crystal, case, observed, functional, G_VRH [GPa], Young's modulus (Voigt–Reuss–Hill average) [GPa], C11 [GPa], C12 [GPa], C44 [GPa]
zincblende zinc monoselenide, external pressure of 1 GPa, "ZnSe (F-43m) at ambient pressure: shear modulus = 29.1 GPa, Young's modulus = 70.3 GPa (polycrystal, CVD material), C12 = 48.8 GPa (298 K), C44 = 41.2 GPa; ZnSe (cubic, F-43m) at ambient pressure: C11 = 85 GPa (single crystal, 298 K)", DFT (PBEsol), 28.70, 75.79, 93.76, 58.65, 39.89